First-principles data

compound, space group, system, theory, result, measured
Cu₇YO₁₂, Im-3, -, PBEsol+DMFT, max. long-lived d moment (PM state) 0.161 Bohr magnetons; max. instantaneous d moment 0.990 Bohr magnetons; QP mass enhancement 1.367, -
Al₅IrNb₂, C2/m, -, HSE06, calculated bandgap energy 0.00 eV, -
In₂Si₂O₇, P2₁/m, -, PBEsol, average volume per atom 11.8 Å3/atom, "In2Si2O7 (C2/m): volume = 11.89 Å³/atom (300 K, diffraction)"
BaAu, Pm-3m, -, r²SCAN, average volume per atom 31.6 Å3/atom, BaAu (Pnma): volume = 32.83 Å³/atom (diffraction)
BaMo2O4, Imma, -, SCAN+rVV10, total magnetic moment per atom 0.00 Bohr magnetons per atom, -
Mo₆NbTaTi, P312, -0.75% biaxial strain in the (0001) plane, r²SCAN, cell parameter a 7.680 Å; c 2.832 Å; theoretical density 10.30 g/cm3; mean distance to the closest neighbouring atom 2.709 Å; distance from molybdenum to the closest atom in its first coordination shell 2.694 Å; distance from molybdenum to the furthest atom in its first coordination sphere 2.832 Å, -
Co₅Mn₃, Pmm2, +3% biaxial strain in the (001) plane, PBEsol, distance from cobalt to the furthest atom in its first coordination sphere 2.492 Å; strain perpendicular to the (001) plane -1.744 %, -
LiCu₂Au, I-4m2, "+2.4% biaxial strain in the (110) plane, other dimensions held", vdW-DF3-opt1, average DOS within approximately ±0.2 eV of the Fermi level 0.268 states/eV per atom; Fermi-surface average of vF 9.731 10⁵ m/s; total energy per atom referenced to zero strain 9.449 meV atom⁻¹; mean biaxial stress (tension positive) 5.546 GPa, -
elpasolite YKRb₂F₆, Fm-3m, -, TPSS, electron band mass 0.55 mₑ, -
Pd₅Ni₅Fe₂, Pmmm, Pmmm order with 67% unlike pairs, EAM (force field), average volume per atom 12.9 Å3/atom, -
La₄GePTe₂, Imma, Imma order with 62% unlike pairs, HSE06, average DOS within approximately ±0.4 eV of the Fermi level 0.298 states/eV per atom, -
PbRb₂Te₂, Ibam, -0.75% biaxial strain in the (001) plane, HSE06, distance from tellurium to the furthest atom in its first coordination sphere 3.145 Å; strain perpendicular to the (001) plane 0.611 %, -
Sb3Al2N3P2, Cm, -, PET-OMat-S (machine-learned potential), average volume per atom 20.5 Å3/atom, -
CuO2F, C2221, "-3% biaxial strain in the (001) plane, other dimensions held", rev-vdW-DF2, average DOS within approximately ±0.2 eV of the Fermi level 0.177 states/eV per atom; total energy per atom referenced to zero strain 12.95 meV atom⁻¹; mean biaxial stress (tension positive) -6.030 GPa, -
C18H4I4N4S4, P-1, at 2 GPa, HSEsol, calculated minimum direct band gap 2.030 eV; directionally averaged hole effective mass (harmonic mean) 2.295 mₑ, -
Co₅RuMo₂, Amm2, -, r²SCAN, index of refraction at 193 nm 0.936; extinction coefficient at 193 nm 2.483, -
PtCo2CuAl4, R-3m, -, PET-OMat-S (machine-learned potential), G_VRH 57.79 GPa; E_Hill 154.3 GPa; second-order elastic constant C11 267.4 GPa; second-order elastic constant C12 110.5 GPa; second-order elastic constant C13 88.49 GPa; second-order elastic constant C33 296.1 GPa, -
B2S2O9, C2, +0.5% biaxial strain in the (001) plane, rev-vdW-DF2, average volume per atom 10.8 Å3/atom, -
Mn₆Mo₂NbSi₃, C2/m, -, AM05, calculated bandgap energy 0.00 eV, -
Al₂Rh₄FeAg, P4/mmm, -, MACE-MPA-0 (machine-learned potential), G_VRH 69.67 GPa; E_Hill 185.8 GPa; second-order elastic constant C11 290.9 GPa; second-order elastic constant C12 111.9 GPa; second-order elastic constant C13 160.1 GPa; second-order elastic constant C33 224.9 GPa, -
Hf5TiRh8In2, P2/m, -, r²SCAN, distance from indium to the closest atom in its first coordination shell 2.805 Å; distance from indium to the furthest atom in its first coordination sphere 3.293 Å, -
Ba2SnBi5, I4mm, -, r²SCAN, average volume per atom 34.9 Å3/atom, -
Zn₂AuCa₂Sb₃, P6₃/mmc, at 0.5 GPa, PBEsol, cell parameter a 4.528 Å; c 22.39 Å; theoretical density 6.460 g/cm3; mean distance to the closest neighbouring atom 2.807 Å; average Ca-site bond length (12 nearest neighbors) 3.367 Å, -
TaNiSi2, Cmcm, on the lattice of ZrNiSi2, r²SCAN, Debye characteristic temperature from elastic data 323.8 K, -
RuRhCo, Pmm2, -, PET-OMat-S (machine-learned potential), ΔEf 0.11 eV atom⁻¹, -
Sn₇Ge₄Si, P3m1, -, PET-OMat-S (machine-learned potential), second-order elastic constant C44 21.33 GPa; Poisson's ratio (Voigt–Reuss–Hill average) 0.261; empirically estimated Vickers hardness 3.589 GPa; longitudinal wave speed cL in a polycrystal 3.774 km/s; polycrystalline shear wave velocity 2.147 km/s; Debye characteristic temperature from elastic data 226.5 K, -
NbSe2, P63mc, +1% uniaxial strain along [11-20], r2SCAN+D3(BJ), average volume per atom 21.9 Å3/atom, unstrained NbSe2 (P-6m2): volume = 21.56 Å³/atom (diffraction)
InY₃Mg₂, P-3m1, -, PET-OMat-S (machine-learned potential), G_VRH 28.06 GPa; E_Hill 70.18 GPa; second-order elastic constant C11 95.73 GPa; second-order elastic constant C12 27.57 GPa; second-order elastic constant C13 17.56 GPa; second-order elastic constant C33 105.1 GPa, -
BiGaAg₂GeO₆, C2, -, LAK, calculated minimum direct band gap 2.696 eV, -
NbTa₂ZrHfC₅, Imm2, -3% biaxial strain in the (001) plane, r²SCAN, average volume per atom 11.2 Å3/atom, -
high quartz (SiO₂), -, +1.6% uniaxial strain along [0001], GW (G₀W₀@PBE), calculated bandgap energy 8.68 eV, unstrained SiO2 (amorphous): band gap = 9.3 eV (photoconductivity)
CrZr₄N₅, R-3m, "+3.6% uniaxial strain along [0001], other dimensions held", PET-OMat-S (machine-learned potential), total energy per atom referenced to zero strain 15.56 meV atom⁻¹; uniaxial stress (tension positive) 12.08 GPa, -